Simulation summary

Within SCAN, Mg3CdIr4Rh4Al4 in P-43m is found to have a calculated electronic band gap of 0.00 eV.

Hg3S2Se in P63mc (at 2 GPa) was studied in r2SCAN meta-GGA, where its calculated electronic band gap equals 0.00 eV.

Cs3TaO4 in Imm2 was studied in LDA+U, where its calculated electronic band gap equals 3.09 eV.

Sc2Ir3Pb2 in R3m was studied in HSE06 hybrid DFT, where its calculated electronic band gap equals 0.00 eV.

PbGe2Br6 in C2/m was studied in Hartree-Fock, where its calculated electronic band gap equals 8.71 eV.

Na6AsPS8 in Pm was studied in PBEsol+D3(BJ), where its calculated electronic band gap equals 2.19 eV.

Within DFT (PBEsol), CsCl-type YAs in Pm-3m is found to have a calculated electronic band gap of 0.00 eV.

Within HISS, RbKMoCl4Br2 in C2 (+2.4% [001] uniaxial strain) is found to have a calculated electronic band gap of 2.18 eV.

YScIn2N4 in I-4m2 was studied in mBJ, where its calculated electronic band gap equals 2.06 eV.

Within HSEsol, Mg2Ir4InGe3 in P-4m2 is found to have a calculated electronic band gap of 0.00 eV.

Within HSE06 hybrid DFT, triclinic Sr2MgMoO6 is found to have a calculated electronic band gap of 3.60 eV. In the lab, it shows an optical gap of 2.7 eV (at room temperature, from the onset of optical absorption).

Zr3HfO8 in Pmm2 ([100], [010] shear strain component = +1.5%) was studied in DFT (PBEsol), where its calculated electronic band gap equals 4.07 eV.

Within SCAN, Zn2Sr in Fd-3m is found to have a calculated electronic band gap of 0.00 eV.

Cu2MnZrS4 in Fmm2 was studied in AM05, where its calculated electronic band gap equals 0.89 eV.

IrCo2GeSi2 in Amm2 was studied in DFT-LDA, where its calculated electronic band gap equals 0.00 eV.

Within HSE06 hybrid DFT, SrIn2SnO6 in R-3 (under biaxial strain of +1% in the (0001) plane, other dimensions fixed) is found to have a calculated electronic band gap of 3.81 eV.